| Formula | Space group | System | observed | Functional | Result |
|---|---|---|---|---|---|
| KNaSe | P4/nmm | - | - | DFT-LDA | effective mass of electrons 0.23 m₀ |
| AgLaY | Cmcm | on the lattice of MgLaY | - | GGA-PBEsol | electron-phonon mass enhancement parameter λ 0.704; electron mean free path at 300 K 1.994 nm |
| ordered Mg$_{0.2}$Zn$_{0.8}$Se$_{0.2}$Te$_{0.8}$ | R3m | - | - | r²SCAN | calculated lowest direct band-gap energy E$_{dir}$ 1.277 eV |
| MoPt2 | Immm | -1.6% biaxial strain in the (100) plane | MoPt2 (Immm): a = 2.765, b = 3.938, c = 8.296 Å (diffraction, on the paper's own axes) | r²SCAN | unit-cell edge length a 2.798 angstrom; unit-cell edge length b 3.892 angstrom; cell length c 8.172 angstrom; ρ 18.14 g/cc; mean NN distance 2.702 angstrom; shortest Mo nearest-neighbour distance 2.746 angstrom |